First-principles data

## CuCa₄ in Pm3̄m, no. 221
HSE06 results
atomic volume: 38.3 Å3/atom

## In3Al2P5 in I-4m2, +2% biaxial strain in the (001) plane
HISS results
theoretical lowest direct band-gap energy E_dir: 2.294 eV
experimental value: In3Al2P5 (alloy, P63mc): band gap 2.23 eV (nanostructure, 300 K, photoluminescence)